Computed values

| formula | symmetry | case | experiment | theory | remark | calculated band-gap energy [eV] |
|---|---|---|---|---|---|---|
| sodium magnesium phosphide NaMg4P3 | P4/mmm | - | - | r2SCAN+rVV10 | - | 1.12 |
| spinel CdSe4Y2 | - | - | - | evGW0 | - | 2.15 |
| gadolinium bismuth sulfide GdBiS3 | R3c | - | - | DFT-HSE06 | - | 2.37 |
| sodium erbium vanadium oxide Na3ErV2O8 | P21/c | - | - | DD-r2SCANH | 4f levels left out | 6.87 |
| O28RuSi7Y8 | Cm | - | - | r2SCAN0 | - | 4.28 |
| magnesium hexafluorostannate | R-3 | - | - | DFT-HSE06 | - | 7.83 |
| strontium zirconium titanium oxide Sr4Zr3TiO12 | P-1 | - | - | DFT-HSE06 | - | 4.24 |
| C16O48Ti7V | P-1 | - | - | DFT-r2SCAN | - | 1.01 |
| samarium(III) arsenate | I41/a | - | - | DFT-HSE06 | 4f levels left out | 6.17 |
| In5P3S3 | Pmm2 | - | - | DFT-HSE06 | - | 1.73 |
| CaSn4Te5 | I4/mmm | - | - | DFT-HSE06 | - | 0.54 |
| Ge2O7Sr2Zn | P-421m | - | band gap 4.31 eV (powder, 295 K, diffuse reflectance) | DD-r2SCANH with spin-orbit coupling | - | 6.79 |
| Ag8FeS8Sb7 | Cm | - | - | DFT-HSE06 | - | 0.11 |
| β-tellurium trioxide | - | without spin polarization | TeO3 (VF3-type rhombohedral (phase I, beta-TeO3), R-3c): band gap 3.25 eV (powder) | r2SCAN+U | - | 1.96 |
| magnesium cadmium selenide MgCd3Se4 | P-43m | - | - | DD-RSH-CAM with spin-orbit coupling | - | 2.50 |
| Ca2ZnGe2 | C2/m | - | - | DFT-r2SCAN | - | 0.00 |
| 4H-tin(IV) sulfide | - | - | band gap 2.22 eV (4-layer polytype, optical absorption) | HSE06+D3 | - | 2.00 |
| zirconium copper oxide Zr4Cu2O | Fd-3m | - | - | r2SCAN+rVV10 | - | 0.00 |
| Bi2O2Sr2Te3 | C2/m | - | - | an optimally tuned hybrid with spin-orbit coupling | - | 1.01 |
| AsBePSi | Cc | - | - | evGW0 | - | 2.03 |
| FeCo4Al intermetallic | C2/m | - | - | r2SCAN+rVV10 | - | 0.00 |
| antifluorite Br6H8N2Te | - | - | - | HSE06+D3 | - | 2.34 |
| Sr2BeN2 | I4/mmm | - | - | DFT-r2SCAN | - | 1.31 |
| CdCu2SSe3Si | Pmn21 | - | - | DFT-HSE06 | - | 1.88 |
| sodium niobium sulfide NaNbS2 | P63/mmc | - | - | evGW0 | - | 1.23 |
| Ag2MgGeO4 | I-4 | - | - | DFT-HSE06 | - | 1.98 |
| SrSnO2 | Pmmn | - | - | DFT-HSE06 | - | 1.81 |
| Ga2Te3 | Cc | - | Ga2Te3 (sphalerite, F-43m): band gap 1.35 eV (298 K) | an optimally tuned hybrid with spin-orbit coupling | - | 1.33 |
| cesium indium telluride CsInTe | Pnma | - | - | DFT-HSE06 | - | 1.47 |
| potassium gadolinium iodide K3GdI6 | C2 | - | - | DFT-HSE06 | - | 4.25 |
| As2Ba3Cr2O5Sc2 | I4/mmm | - | - | DFT-HSE06 | - | 0.00 |
| silver zinc indium sulfide AgZn3InS5 | P1 | - | - | r2SCAN+rVV10 | - | 1.71 |